Computed values

Formula	Symmetry	System	Theory	Remark	Result	experiment
PdHf<sub>3</sub>	Pm-3n, No. 223	-	r2SCAN+rVV10	-	formation enthalpy -0.27 eV per atom	-
Sc2In2P3F3	C2	-	PET-MAD-S 1.6 (machine-learned potential)	-	G<sub>VRH</sub> 19.27 GPa; E<sub>VRH</sub> 51.45 GPa; Poisson's ratio from the Hill-averaged bulk and shear moduli 0.335; polycrystalline P-wave velocity 4.511 km/s; transverse sound velocity v<sub>t</sub> of the polycrystalline aggregate 2.247 km/s; Debye temperature (elastic) 274.6 K	-
Pt<sub>4</sub>FePd<sub>3</sub>	P4/mmm, No. 123	-	HISS	-	DOS near E<sub>F</sub> (about ±0.2 eV) 0.481 states/eV per atom; spin polarization near the Fermi level 40.02 %; largest local spin magnetic moment μ<sub>spin</sub> 3.533 Bohr magnetons	-
Sc4Pt2PdNi	R-3m	at 12 GPa	r2SCAN meta-GGA	-	unit-cell parameter a 4.496 Å; cell length c 22.02 Å; volumetric mass density 9.502 g/cm3; mean nearest-neighbor separation 2.711 Å; shortest Sc nearest-neighbour distance 2.697 Å; longest center-to-vertex distance in the Sc coordination polyhedron 3.175 Å	-
CuSbAs<sub>2</sub>	I-42d, No. 122	(001) plane strained biaxially by +3%	v2-sregTM	-	calculated energy gap 0.00 eV	-
Mg<sub>7</sub>S<sub>5</sub>SeTe	R3m, No. 160	-	PET-OMat-S (machine-learned potential)	without LO-TO splitting	top zone-centre optical mode 380 cm⁻¹	-
Ga<sub>4</sub>Zr<sub>4</sub>TiHf	P4/m, No. 83	-	DFT (PBEsol)	-	net spin moment 0.11 μB/atom	-
MnNb<sub>5</sub>	P4/mmm, No. 123	uniaxial strain ε = +2% along [100]	r2SCAN meta-GGA	-	volume 16.8 Å3/atom	-
V2Pd3Pt3	Pmmm	-	r2SCAN meta-GGA	-	volumetric mass density 14.35 g/cm3; mean nearest-neighbor separation 2.726 Å; unit-cell parameter a 3.844 Å; b-axis length 3.867 Å; cell length c 7.836 Å; average V-site bond length (12 nearest neighbors) 2.741 Å	-
Si<sub>2</sub>H<sub>7</sub>NS	Cc, No. 9	(001) plane strained biaxially by -0.75%	SCAN	doubtful: the cells may differ in a second way, such as a distortion that only some of them made, so their differences needn't come from the stated change	calculated lowest direct bandgap 3.357 eV	-
zinc blende GaN	F-43m, No. 216	uniaxial strain ε = -1.6% along [110]	HSE06 hybrid DFT	-	calculated lowest direct bandgap 3.036 eV; hole conductivity effective mass (directional harmonic mean) 0.448 m_e; ΔE vs. the undeformed cell 2.870 meV/atom; uniaxial stress σ (positive in tension) -5.001 GPa	unstrained GaN (wurtzite, P63mc): hole mass = 0.8 m_e; unstrained GaN (zinc-blende, F-43m): band gap = 3.27 eV (approximate value)
Ni<sub>5</sub>Fe<sub>2</sub>Cr	I4/mmm, No. 139	-	MEAM (force field)	-	G<sub>VRH</sub> 80.43 GPa; E<sub>VRH</sub> 210.7 GPa; c<sub>11</sub> 305.8 GPa; c<sub>12</sub> 105.7 GPa; c<sub>13</sub> 143.4 GPa; c<sub>33</sub> 265.9 GPa	-
Pb3HgSnS5	R3m	-	DFT (PBEsol)	-	volume 24.2 Å3/atom	-
Fe2CoPd	P-6m2	-	EAM (force field)	-	c<sub>44</sub> 42.81 GPa; Poisson's ratio from the Hill-averaged bulk and shear moduli 0.363; polycrystalline P-wave velocity 4.875 km/s; transverse sound velocity v<sub>t</sub> of the polycrystalline aggregate 2.259 km/s; Debye temperature (elastic) 327.2 K	-
CoFeCaC<sub>2</sub>	I-4m2, No. 119	-	DFT (PBEsol)	-	lowest optical phonon frequency at Γ (imaginary shown as negative) 133.2 cm⁻¹	-
Sn<sub>2</sub>In<sub>3</sub>Ni<sub>4</sub>Sb	P3m1, No. 156	-	DFT-LDA	-	DOS near E<sub>F</sub> (about ±0.2 eV) 0.386 states/eV per atom	-
VSTe	P2/m, No. 10	-	r2SCAN meta-GGA	-	net spin moment 0.34 μB/atom	-
Ga<sub>2</sub>NbV<sub>2</sub>	P4/mbm, No. 127	-	PET-OMat-S (machine-learned potential)	-	lowest optical phonon frequency at Γ (imaginary shown as negative) 84.82 cm⁻¹	-
MgCdTe2	P-4m2	-	r2SCAN meta-GGA	-	volume 34.5 Å3/atom	-
AgC<sub>2</sub>N<sub>3</sub>	Pnma, No. 62	-	Hartree-Fock	-	calculated lowest direct bandgap 12.32 eV	-
Pt<sub>2</sub>FeTi	I4/mmm, No. 139	-	EAM (force field)	-	G<sub>VRH</sub> 62.49 GPa; E<sub>VRH</sub> 171.3 GPa; c<sub>11</sub> 261.4 GPa; c<sub>12</sub> 194.7 GPa; c<sub>13</sub> 199.0 GPa; c<sub>33</sub> 284.5 GPa	-
Al<sub>2</sub>GaScO<sub>6</sub>	P-3m1, No. 164	same cell size and shape as ScInAl<sub>2</sub>O<sub>6</sub>	HSE06 hybrid DFT	-	calculated energy gap 4.49 eV	-
ZrSc<sub>2</sub>MgO<sub>6</sub>	R3, No. 146	-	DSH	-	calculated lowest direct bandgap 7.476 eV	-
Sr3Ag2Zn2Sb4	P-3m1	-	r2SCAN meta-GGA	-	formation enthalpy -0.74 eV per atom	-
L12 FeNi<sub>3</sub>	Pm-3m, No. 221	(111) plane strained biaxially by +3%	rMS-RPBEl	-	DOS near E<sub>F</sub> (about ±0.2 eV) 0.652 states/eV per atom; average electron speed at the Fermi level 3.530 10⁵ m/s; spin polarization near the Fermi level -56.49 %; largest local spin magnetic moment μ<sub>spin</sub> 3.110 Bohr magnetons; ΔE vs. the undeformed cell 23.95 meV/atom; average in-plane normal stress (+ tensile, − compressive) 11.14 GPa	unstrained FeNi3 (Cu3Au type (L1_2), Pm-3m): ordered moment = 2.97 μB (for Fe, 298 K, neutron diffraction and magnetization)
Mg4Hg4TeSSe6	Cm	-	PBE0	-	calculated energy gap 1.39 eV	-
PtNiF2	R-3m	+3.6% biaxial strain in the (0001) plane, other dimensions held	r2SCAN+rVV10	-	net spin moment 0.50 μB/atom	-
Ta2WMo6	C2/m	-	GAM	-	DOS near E<sub>F</sub> (about ±0.2 eV) 0.446 states/eV per atom	-
TaVSn2Se8	P-1	-	HISS	-	calculated energy gap 0.00 eV	-
α-cristobalite GeO<sub>2</sub>	P4<sub>1</sub>2<sub>1</sub>2, No. 92	-	PET-MAD-S 1.6 (machine-learned potential)	-	volume 14.7 Å3/atom	GeO2 (P42/mnm): volume = 9.26 Å³/atom (diffraction)
Ba2MgUO6	Fm-3m	+3% biaxial strain in the (111) plane	DFT (PBEsol)	-	ΔE vs. the undeformed cell 17.27 meV/atom; average in-plane normal stress (+ tensile, − compressive) 6.089 GPa	-
15R-SiC	R3m	-1.6% uniaxial strain along [1-100]	DFT (PBEsol)	-	volume 10.2 Å3/atom	unstrained SiC (P3m1): volume = 10.34 Å³/atom (diffraction)